Simulation summary

## Al1 Ni3 U2 (No. 194)
DFT (LDA) results
remark: doubtful: it includes the strain energy of another functional's geometry
ΔE_f: -0.3 eV/atom

## Cu4 Ga1 Te5 (No. 160)
hybrid DFT (HSE06) results
calculated bandgap energy: 0.0 eV

## Hf2Zn2Ga (Cmmm)
hybrid DFT (HSE06) results
remark: doubtful: it includes the strain energy of another functional's geometry
ΔE_f: -0.3 eV/atom

## cotunnite-type calcium fluoride, Ce substitutional on Ca, 1 out of 8
DFT (r2SCAN) results
remark: doubtful: it includes the strain energy of another functional's geometry
ΔE_sub: 2.1 eV

## Fe5 Hf6 Ni1 (No. 12), Co substitutional on Fe (site 2 of 3), 1 out of 10
PBEsol+DMFT results
long-time d-shell moment in the paramagnet (maximum over sites): 0.495 μ_B
maximum short-time (τ = 0) d-shell moment: 1.698 μ_B

## Al6 Fe1 (No. 63), Ni substitutional on Fe, 1 out of 4
optB86b-vdW results
density of electronic states g(E) within roughly 0.4 eV on either side of the Fermi level: 0.392 states/eV per atom

## Ni3 Rh1 (No. 59)
hybrid DFT (HSE06) results
calculated bandgap energy: 0.0 eV

## ordered Zr₀.₂Ti₀.₈ (1 0 1) (No. 87), 10.5 Å thick film
HSEsol results
density of electronic states g(E) within roughly 0.2 eV on either side of the Fermi level: 1.006 states/eV per atom

## O7 Sc2 Zr2 (1 1 0) (No. 12), 5.3 Å thick film
mTASK results
calculated E_g^dir: 5.673 eV

## Ba2LaNbO6 (C2/m), Ag substituting for Nb, 1 in 4
hybrid DFT (HSE06) results
calculated gap between the highest occupied and lowest unoccupied levels: 1.931 eV

## ordered InP₀.₆As₀.₄ (No. 166)
DFT-PBEsol results
remark: without LO-TO splitting
highest phonon wavenumber at q = 0 (without LO–TO splitting): 241 cm⁻¹

## F1 H1 Mg1 O1 (No. 31)
DFT-PBEsol results
volume: 9 Å3/atom
observed: F1 H1 Mg1 O1 (Pnma): volume 9.10 Å³/atom (diffraction)